DFT results

Cd2SSe [R3m]
functional: HSE06@PBE
calculated bandgap energy: 1.53 eV

B1 TiC(001) surface, 8.6 Å thick
functional: r²SCAN+rVV10
calculated bandgap energy: 0.00 eV

cooperite (PtS), (101)-oriented surface, 15.1 Å thick
functional: GGA-PBEsol
calculated bandgap energy: 0.40 eV
measured: bulk PtS (P42/mmc): optical gap = 0.8 eV (298 K)

Al-W compound AlW2 [Fmmm], (001)-oriented surface, 13.1 Å thick
functional: BLYP
calculated bandgap energy: 0.00 eV

SnSiO4(100) surface [Pmn2_1], 8.9 Å thick
functional: GGA-PBEsol
calculated bandgap energy: 0.52 eV

alpha-cristobalite GaPO4
functional: HSE06@PBE
calculated bandgap energy: 6.71 eV
measured: GaPO4 (P3121): band gap = 7.1 eV

Ga2Al3P4As [R3m], (11-20) surface, 5.8 Å film
functional: vdW-DF-C09
calculated bandgap energy: 0.35 eV

thorium ruthenium germanide ThRu2Ge2 [I4/mmm], (100)-oriented surface, 4.2 Å thick
functional: r²SCAN
calculated bandgap energy: 0.00 eV

Sn2SSe3 [Pm], sheet, 1 layer
functional: HSE06@PBE
calculated bandgap energy: 1.42 eV

thorium osmium silicide ThOs2Si2 [I4/mmm]
functional: r²SCAN+SOC
calculated bandgap energy: 0.00 eV

RhTe2 [Pnnm], (100) surface, 8.1 Å film
functional: GGA-PBE
calculated bandgap energy: 0.00 eV
measured: bulk RhTe2 (phase not stated): band gap = 0 eV (a metal, no gap)

Ga2PAs(11-20) surface [P3m1], 5.9 Å thick
functional: GGA-PBEsol
calculated bandgap energy: 0.88 eV
measured: bulk Ga2PAs (alloy, F-43m): band gap = 2.0 eV (300 K)

NaCl-type SnSe(001) surface, 9.0 Å thick
functional: HSE
calculated bandgap energy: 0.64 eV
measured: bulk SnSe (layered orthorhombic, Pnma): band gap = 0.86 eV (298 K)

Al5GaAs6 [P31m], (10-10) surface, 18.2 Å film
functional: r²SCAN+D3(BJ)-ATM
calculated bandgap energy: 1.64 eV

thallium gallium telluride TlGaTe2 [I4/mcm]
functional: HSE06@PBE
calculated bandgap energy: 0.55 eV
measured: band gap = 0.84 eV (thermal gap from electrical transport)

calcium magnesium silicide CaMg7Si4 [P-43m]
functional: GGA-PBE
calculated bandgap energy: 0.33 eV

indium gallium aluminum arsenide InGaAl3As5 [Cm]
functional: vdW-DF2
calculated bandgap energy: 0.19 eV

ZrTi3N4Cl4 [Cmm2], free-standing 2D crystal, 2-layer-thick film
functional: DFT-LDA
calculated bandgap energy: 0.47 eV

SiSn [P-6m2]
functional: GGA-PBEsol
remark: doubtful: the gap is so narrow that the bands may be crossed or inverted
calculated bandgap energy: 0.07 eV

SnPtSeS3, free-standing 2D crystal
functional: DFT-LDA
calculated bandgap energy: 0.88 eV

La3Y3TaNbO14 [P1]
functional: GGA-PBE
calculated bandgap energy: 3.22 eV

Fe-Ni compound Fe2Ni3, (100) slab, around 7 Å thick, {211} surface in the parent cubic setting
functional: GGA-PBEsol
calculated bandgap energy: 0.00 eV

lanthanum scandium tantalum oxide LaScTa2O8 [C2]
functional: GGA-PBEsol
calculated bandgap energy: 3.68 eV

YbH2 [Pnma], (001) surface, 9.8 Å film
functional: HSE
remark: 4f levels left out
calculated bandgap energy: 3.77 eV

GeBiInSe4, free-standing 2D crystal
functional: HSE
calculated bandgap energy: 1.18 eV

CdI2-type H2ZnO2, free-standing 2D crystal, 4-layer-thick film
functional: r²SCAN+D3(BJ)
calculated bandgap energy: 3.00 eV

VMoN2 [P63/mmc]
functional: AM05
calculated bandgap energy: 0.00 eV

monoclinic Ga2O3
functional: HSE06@PBE
calculated bandgap energy: 3.68 eV
measured: band gap = 4.9 eV (bulk)

NaLiTaNbO6 [R3]
functional: GGA-PBE
calculated bandgap energy: 3.21 eV

scandium titanium iron oxide ScTiFe2O6 [R3]
functional: r²SCAN
remark: not the ground state
calculated bandgap energy: 0.00 eV

CGeSi4(010) surface [Imm2], 3.6 Å thick
functional: GGA-PBE
calculated bandgap energy: 0.19 eV

barium titanium tin oxide Ba2TiSnO6 [P4/mmm]
functional: GGA-PBE
calculated bandgap energy: 2.19 eV